Calculated properties

r2SCAN+DMFT at 600 K with a fixed double counting run on Al2Co4MnSc in R-3m, No. 166 finished: relative change in resistivity for a tenfold reduction in the assumed scattering rate = 23 %, thermoelectric power factor S²σ of the paramagnetic phase at 600 K from DMFT = 1.2 μW/(cm K²), paramagnetic-state electron thermal conductivity at 600 K from dynamical mean-field theory = 6.5 W/m-K
r2SCAN+rVV10 run on (001) AgCsSe surface in P4/nmm, No. 129 finished: surface energy = 0.2 J m⁻²
r2SCAN+rVV10 run on AgTmPo2 in P-3m1, No. 164 finished: density ρ = 9.68 g cm⁻³, signed distance to the hull of all other phases (positive above) = 34 meV per atom
GGA-PBEsol run on IrLaCa3 in P4/mmm, No. 123 finished: B0 = 32 GPa
r2SCAN meta-GGA run on elemental gallium in R-3m, No. 166 finished: density ρ = 6.26 g cm⁻³, atomization energy per atom = 2.74 eV/atom, density of states at the Fermi level = 0.32 per eV per atom [observed: Ga (Cmce): cohesive energy = 66 kcal/mol (298 K); Ga (complex, Cmce): density = 5.91 g/cm³ (298 K)]
r2SCAN+rVV10 run on PdSiS3 in C2/m, No. 12 finished: density ρ = 3.70 g cm⁻³, signed distance to the hull of all other phases (positive above) = 16 meV per atom, atomization energy per atom = 4.32 eV/atom
G0W0 from r2SCAN run on CsNbTe2 in P63/mmc finished: onset energy of fast electron-initiated impact ionization (G0W0) = 2.6 eV, calculated G0W0 band gap used for the impact ionization rates = 0.66 eV, onset of fast hole impact ionization (II) in one-shot GW = 3.4 eV, electron lifetime τ(Ec + 15 eV) from G_0W_0 = 0.57 fs
r2SCAN meta-GGA run on PaInBa2S6 in P21/c, No. 14 finished: net magnetic moment μ = 0.0 Bohr magnetons per atom
r2SCAN meta-GGA run on GaNi4O8 in I-4m2, No. 119 finished: density ρ = 5.51 g cm⁻³, atomization energy per atom = 4.56 eV/atom, density of states at the Fermi level = 0.36 per eV per atom
r2SCAN meta-GGA run on AlGa4Mg2 in I4/mmm, No. 139 finished: spectral bandwidth of optical hyperbolicity = 0.00 eV, chroma C* = 1, lightness in CIE L*a*b* colour space = 87, color coordinate a* = -1, color coordinate b* = 0.0, minimum principal-axis plasma energy ħω_p,min = 3.97 eV
perturbation theory (r2SCAN) run on MoNbCsTe4 in Pbcm, No. 57, temperature: 600, bands: hse06, carriers: holes, doping: 19 finished: ε∞ (AMSET input) = 10.9
r2SCAN+rVV10 run on W3MoS8 in P-6m2 finished: calculated bandgap = 0.9 eV [observed: Mo0.25W0.75S2 (alloy, P63/mmc): band gap = 2.27 eV (1 layer, 300 K, scanning tunnelling spectroscopy)]
r2SCAN meta-GGA run on (001) Ta6O surface in C2/m, No. 12 finished: E_vac − EF = 4.6 eV
r2SCAN+rVV10 run on (201) carbon dioxide phase I surface finished: surface energy = 0.1 J m⁻²
GGA-PBEsol run on Ra3Bi4O12 in P4/mmm finished: mean atomic volume = 17 Å³ per atom
at 0 K, r2SCAN+rVV10 run on RbTiO10N3 in P21, No. 4 finished: largest clamped electro-optic coefficient = 35.08 pm/V, max. n³r^S = 161.5 pm/V, maximum clamped electro-optic figure of merit n³r/ε (ε along the field) = 18.98 pm/V
G0W0 from PBEsol run on Co3Mn in Fm-3m, No. 225 finished: electron lifetime at 2 eV (G0W0 on PBEsol) = 3.2 fs, PBEsol+G₀W₀ inelastic mean free path (IMFP) of 2 eV electrons = 0.9 nm, PBEsol+G₀W₀ inelastic mean free path (IMFP) of 5 eV electrons = 1.0 nm, inelastic lifetime τ of 2 eV holes from PBEsol-based G0W0 = 2.9 fs, PBEsol+G₀W₀ inelastic mean free path (IMFP) of 2 eV holes = 0.5 nm, ratio of majority-spin to minority-spin electron inelastic mean free paths at 2 eV (G0W0 on PBEsol) = 28.7
r2SCAN meta-GGA run on SnAu2Ge in Pmmn, No. 59 finished: density ρ = 11.41 g cm⁻³, signed distance to the hull of all other phases (positive above) = 63 meV per atom, atomization energy per atom = 3.47 eV/atom, density of states at the Fermi level = 0.33 per eV per atom
r2SCAN+rVV10 run on AgZnAuSiTe4 in I-4 finished: E_f = -0.2 eV/atom
r2SCAN meta-GGA run on Al3Ga2Cu5O10 in R-3m, No. 166 (remark: without LO-TO splitting) finished: highest-frequency Γ mode without LO–TO splitting = 855 cm⁻¹
Boltzmann equation in r2SCAN run on Pt4NiS5 in P42/mmc, No. 131, temperature: 300 finished: mean phonon thermal conductivity at 300 K calculated with the r2SCAN functional = 35.7 W/m-K, lattice contribution to the thermal conductivity along the least conducting axis at 300 K, calculated by solving the BTE with the r²SCAN functional = 13.74 W/m-K, ratio of maximum to minimum directional lattice thermal conductivity at 300 K from the Boltzmann transport equation with the r2SCAN functional = 3.40, ⟨Γ/ω⟩ (phonon BTE, r2SCAN, 300 K) = 0.30 %, wave-like tunneling fraction of the lattice thermal conductivity at 300 K from the Boltzmann transport equation with r2SCAN = 1.00 %
r2SCAN meta-GGA run on (100) Na4LiC2N7 surface in I4/mmm, No. 139 finished: surface energy = 0.6 J m⁻²
r2SCAN+rVV10 run on mercuric sulfide in C2/c, No. 15 finished: net magnetic moment μ = 0.0 Bohr magnetons per atom
r2SCAN meta-GGA run on LaNF in C2/m finished: ε∞ (r2SCAN) = 4.61